| crystal | symmetry | case | method | calculated minimum vertical band gap [eV] | measured |
|---|---|---|---|---|---|
| MgGeN$_2$(11$\bar{2}$0) | No. 166 | 8.9 Å film | PBE | 0.630 | MgGeN2 (Pna21): band gap 4.28 eV (film, optical transmittance) |
| ordered Cd$_{0.5}$Mg$_{0.5}$S | No. 156 | - | HSE06@PBE | 2.969 | - |
| Pb2SSe | P4/mmm | (110) surface, 6.1 Å film | PBE | 1.459 | bulk PbS0.5Se0.5 (alloy, Fm-3m): band gap 0.33 eV (300 K) |
| HfS$_3$ | No. 11 | - | GLLB-SC | 2.069 | HfS3 (monoclinic ZrSe3-type, P21/m): smallest direct gap 2.3 eV (nanostructure, UV-vis-NIR absorption) |
| Al2CO | P-6m2 | (11-20) surface, 5.2 Å film | HSE06@PBE | 3.452 | - |
| Al$_2$BAs$_3$(11$\bar{2}$0) | No. 156 | 7.6 Å film | HSE06@PBE | 1.560 | - |
| lonsdaleite Ge(11$\bar{2}$0) | - | 4.0 Å film, hydrogen-capped | PBE | 3.261 | - |
| Sc2AlN3 | Immm | - | PBE | 1.623 | - |
| Cd2ZnSeTe2 | Imm2 | (010) surface, 6.6 Å film | LDA | 1.009 | - |
| wurtzite AlP | P63mc | (11-20) surface, 3.9 Å film | PBEsol+D3(BJ) | 2.364 | bulk AlP (cubic, F-43m): smallest direct gap 3.6 eV (4.2 K, at Γ point) |
| ZnF$_2$ | - | (001) slab, about 8 Å thick | LDA | 3.560 | - |
| Ga2S3 | R-3c | - | PBE | 0.484 | Ga2S3 (monoclinic, Cc): band gap 3.05 eV (single crystal, 300 K, thermoreflectance) |